Compound, Symmetry, System, Theory, Result, experimental value
Sr3CaS4, Pm-3m, -, PET-MAD-S 1.6 (machine-learned potential), S-wave velocity of the polycrystalline material 3.279 km s⁻¹; Debye characteristic temperature from elastic data 362.1 K, -
L12 ZrAl3, Pm-3m, -, GGA-PBEsol, average DOS within approximately ±0.2 eV of the Fermi level 0.439 states/eV per atom; Fermi-surface average of v_F 7.509 10⁵ m/s; isotropic shear modulus μ (Hill approximation) 71.27 GPa; E_Hill 175.6 GPa; elastic stiffness c11 189.4 GPa; elastic stiffness c12 69.26 GPa, "ZrAl3 (I4/mmm): Young's modulus = 200 GPa (295 K, Berkovich nanoindentation)"
B2 HfOs, -, -, GGA-PBEsol, heat of formation -0.70 eV per atom, formation enthalpy = -93.4 kJ/mol
rutile platinic oxide, -, -, GGA-PBEsol, average DOS within approximately ±0.2 eV of the Fermi level 0.491 states/eV per atom, -
rutile SnO2, P42/mnm, +4.5% biaxial strain in the (001) plane, GW (G0W0 from PBE), calculated minimum direct band gap 1.808 eV, unstrained SnO2 (P42/mnm): band gap = 3.5 eV (approximate)
AlB2-type lutetium diboride, -, -, PET-OMAD-S (machine-learned potential), B_0 178 GPa, -
HfWAlC, P6̄m2, -, PET-OMAD-S (machine-learned potential), volume 14.4 Å3/atom, -
L12 TaRh₃, Pm3̄m, -, GGA-PBEsol, B_0 294 GPa, -
HfTi₂NbN₄, P6̄m2, -, PET-OMAD-S (machine-learned potential), heat of formation -1.74 eV per atom, -
WMoGe, R3m, -, PET-OMat-S (machine-learned potential), B_0 161 GPa, -
L12 HfIr₃, -, -, r2SCAN meta-GGA, room-temperature resistivity 10.8 μΩ·cm, -
zinc-blende beryllium monosulfide, -, -, AM05, Poisson's ratio (Hill) 0.216; polycrystalline longitudinal sound velocity 8.731 km s⁻¹; S-wave velocity of the polycrystalline material 5.252 km s⁻¹; Debye characteristic temperature from elastic data 713.2 K, -
ordered Si₀.₅Ge₀.₂₅Sn₀.₂₅, Fmm2, -1% [010] uniaxial strain, GGA-PBE, volume 26.2 Å3/atom, -
hexagonal-diamond germanium, P6₃/mmc, under 6 GPa pressure, PET-OMAD-S (machine-learned potential), elastic stiffness c44 37.28 GPa; Poisson's ratio (Hill) 0.288; polycrystalline longitudinal sound velocity 5.109 km s⁻¹; S-wave velocity of the polycrystalline material 2.789 km s⁻¹; Debye characteristic temperature from elastic data 335.3 K, "Ge (Fd-3m) at ambient pressure: longitudinal speed of sound = 5.41 km/s, transverse speed of sound = 3.1 km/s (293 K), Debye temperature = 360 K (approximate value); Ge (cubic, Fd-3m) at ambient pressure: Poisson's ratio = 0.278"
MgZnSe2, R3m, -, GGA-PBEsol, low-frequency dielectric constant 8.8, -
zinc-blende GaP, F-43m, -, PET-MAD-S 1.6 (machine-learned potential), directionally averaged lattice thermal conductivity κ_L at 300 K 95.50 W m⁻¹ K⁻¹; average lattice thermal conductivity of the isotopically pure crystal at 300 K 104.8 W m⁻¹ K⁻¹, thermal conductivity = 110 W/(m K) (300 K)
cubic cadmium(II) telluride, -, "(001) plane strained biaxially by +1.5%, remaining dimensions unchanged", GGA-PBEsol, harmonic mean of the directional hole effective masses 0.120 m0; elastic strain energy 4.004 meV atom⁻¹; average in-plane stress (tensile positive) 1.252 GPa, "unstrained CdTe (zincblende, F-43m): hole mass = 0.66 m_e (77 K)"
A15 Mo₃Ga, -, -, r2SCAN meta-GGA, volume 15.1 Å3/atom, "volume = 15.05 Å³/atom (35 K, diffraction)"
Ni₃In₂S₂, R3̄m, -, PET-OMat-S (machine-learned potential), volume 16.4 Å3/atom, -
white tin (elemental tin), -, -, GGA-PBEsol, elastic stiffness c44 22.15 GPa; isotropic shear modulus μ (Hill approximation) 16.86 GPa; E_Hill 46.08 GPa; Poisson's ratio (Hill) 0.366, "C44 = 21.9 GPa, shear modulus = 18.4 GPa (tetragonal), Young's modulus = 55 GPa (298 K), Poisson's ratio = 0.33 (293 K, annealed)"
SrMg₃O₄, Pm3̄m, -, PBEsol+D3(BJ), B_0 125 GPa, -
ordered Sc₀.₅Al₀.₅N, P3m1, -, GGA-PBEsol, isotropic shear modulus μ (Hill approximation) 62.40 GPa; E_Hill 165.9 GPa; elastic stiffness c11 271.6 GPa; elastic stiffness c12 126.5 GPa; elastic stiffness c13 133.0 GPa, -
Zr₂VCN₂, P3m1, -, r2SCAN meta-GGA, heat of formation -1.40 eV per atom, -
ordered Ga₀.₅Al₀.₅As, P3m1, +1.2% [0001] uniaxial strain, GGA-PBEsol, lowest zone-center optical phonon frequency (negative if imaginary) 61.80 cm⁻¹; directionally averaged lattice thermal conductivity κ_L at 300 K 31.88 W m⁻¹ K⁻¹; in-plane (⊥ c) lattice thermal conductivity at 300 K 34.36 W m⁻¹ K⁻¹; κ_ph ∥ c at 300 K 26.92 W m⁻¹ K⁻¹; average lattice thermal conductivity of the isotopically pure crystal at 300 K 32.31 W m⁻¹ K⁻¹, "unstrained Ga0.5Al0.5As (alloy, F-43m): thermal conductivity = 11 W/(m K) (alloy)"
ZrTaC₂, P4/mmm, -, r2SCAN meta-GGA, volume 12.0 Å3/atom, -
L21 TiNi₂Ga, -, -, GGA-PBEsol, B_0 186 GPa, -
AlB2-type tantalum diboride, -, -1.2% [112̄0] uniaxial strain, GGA-PBEsol, electron-phonon coupling parameter 0.849; average distance an electron travels between collisions at 300 K 6.687 nm, -
TiRhAl₂, P3m1, same cell size and shape as TiAgAl₂, GGA-PBEsol, average DOS within approximately ±0.2 eV of the Fermi level 0.896 states/eV per atom; Fermi-surface average of v_F 2.563 10⁵ m/s; ħω_p (directional average) 3.740 eV; basal-plane Drude plasma energy ħω_p 3.933 eV; free-carrier plasma energy in the c direction 3.320 eV; direction-averaged resistivity scaling figure of merit (ρ_0λ) 10.02 10⁻¹⁶ Ω m², -
ZB gallium monoarsenide, -, "+2.4% uniaxial deformation along [110], cell otherwise fixed", GW (G0W0 from PBE), calculated minimum direct band gap 0.818 eV, unstrained GaAs (F-43m): band gap = 1.4 eV (300 K)
Sr₆SnPbO₂, Fm3̄m, -, GGA-PBE, volume 27.9 Å3/atom, -
Na, Im-3m, at 8 GPa, WC, average DOS within approximately ±0.2 eV of the Fermi level 0.352 states/eV per atom; Fermi-surface average of v_F 11.97 10⁵ m/s; ħω_p (directional average) 7.412 eV; direction-averaged resistivity scaling figure of merit (ρ_0λ) 10.43 10⁻¹⁶ Ω m², "Na (bcc, Im-3m) at ambient pressure: plasma energy = 5.71 eV (optical)"
CrB-type tantalum monoboride, -, -, RPBE, average DOS within approximately ±0.2 eV of the Fermi level 0.215 states/eV per atom; Fermi-surface average of v_F 6.386 10⁵ m/s, -